scheelite-type LaAsO4: theory against experiment

### Lattice constant a
| source | value | notes |
|---|---|---|
| PBEsol | 5.173 Å | calculated |
| HSE06 | 5.182 Å | calculated |
| r2SCAN | 5.19 Å | calculated |
| measured | 5.169 Å | X-ray diffraction |

### Lattice constant c
| source | value | notes |
|---|---|---|
| r2SCAN | 11.88 Å | calculated |
| HSE06 | 11.87 Å | calculated |
| PBEsol | 11.76 Å | calculated |
| measured | 11.861 Å | X-ray diffraction |